We ran AM05 on chalcopyrite-type LiPN2 ([100] axis strained uniaxially by -1%) and found that its strain energy per atom is 0.629 meV atom⁻¹ and its uniaxial stress σ (positive in tension) is -1.884 GPa.
In experiments on MoP (P-6m2) at ambient pressure, the volume is 14.35 Å³/atom (diffraction). When WC-type molybdenum phosphide (P = 8 GPa) is calculated with DFT (PBE), the average volume per atom is 14.0 Å^3/atom.
We ran WC on TiWRuC (space group P-6m2) (on the lattice of TiWAlC) and found that its N(E) within ~0.2 eV of E_F is 0.577 states/eV per atom.
When antifluorite Li2Se (space group Fm-3m) (-2% biaxial strain in the (111) plane) is calculated with GW (G₀W₀@PBE), the calculated direct band gap is 5.163 eV.
In the lab, unstrained SnO2 (P42/mnm) shows a band gap of 3.6 eV (bulk). We ran r2SCAN+D3(BJ) on rutile SnO2 (space group P42/mnm) (+4.5% biaxial strain in the (001) plane, other dimensions held) and found that its calculated direct band gap is 0.981 eV.
In the lab, KCl (Fm-3m) shows a volume of 31.08 Å³/atom (298 K, diffraction). When potassium chloride is calculated with PET-OMAD-S (machine-learned potential), the average volume per atom is 30.4 Å^3/atom.
We ran PET-MAD-S 1.6 (machine-learned potential) on trigonal HfNbCN (space group P3m1) and found that its lowest q = 0 optical phonon frequency ν_opt (minus sign if imaginary) is 156.5 1/cm.
When tetragonal VNb2CN2 (space group I4/mmm) is calculated with DFT (PBEsol), the average volume per atom is 10.1 Å^3/atom.